DFT results

CoFe [R-3m], point defect V_Co^0, 32-atom cell
functional: DFT (PBE)
mean radial shift ⟨Δr⟩ of the defect's first neighbours (negative if inward): -0.036 Å
largest displacement of a host atom: 0.059 Å

epsilon-indium monoselenide
functional: PBE+D3(BJ)
calculated largest energy gap near the Fermi level: 0.288 eV
calculated E_gap (HOMO-LUMO): 0.288 eV
measured: band gap 1.31 eV (4 K, near-band-edge photoluminescence peak)

RbAlHf2O6 [P4/mmm]
functional: mBJ
me*: 0.63 mₑ

CoIr2 [P-3m1]
functional: DFT (PBEsol)
average DOS within approximately ±0.2 eV of the Fermi level: 1.087 states/eV per atom
average vF: 4.595 10⁵ m/s
spin polarization near the Fermi level: -15.88 %
largest on-site spin moment: 1.400 Bohr magnetons

Y3AlO6 [Cmc2_1]
functional: DFT (r2SCAN)
remark: doubtful
hole effective mass (harmonic mean over directions): 1.738 mₑ

HfO2 (hafnium oxide), (100) film, about 9 Å thick
functional: DFT (r2SCAN)
EA: 1.5 eV

Cu (copper) [Fm-3m], (111) surface, 6.3 Å film
functional: SevenNet-0 (machine-learned potential)
surface energy γ: 1.3 J m-2
measured: Cu (Fm-3m): mean surface energy 1.72 J/m² (at melting point)

InB2PAs2 [P3m1]
functional: DFT (PBEsol)
average DOS within approximately ±0.4 eV of the Fermi level: 0.139 states/eV per atom

α-platinum dioxide [P-3m1]
functional: vdW-DF-C09
hole effective mass (harmonic mean over directions): 2.103 mₑ

InGa3N4 [P3m1], point defect Fe_Ga (site 3 of 3), 1 in 12
functional: DFT (PBE)
total spin moment per cell: 5 Bohr magnetons
largest on-site spin moment: 3.658 Bohr magnetons

Al3As2Bi [I-4m2], (100) surface, 8.3 Å film
functional: PET-OMAD-S (machine-learned potential)
surface energy γ: 0.6 J m-2

SnSSe [P21/m], sheet, 2 layers
functional: PBE+D3
VBM depth below vacuum: 6.4 eV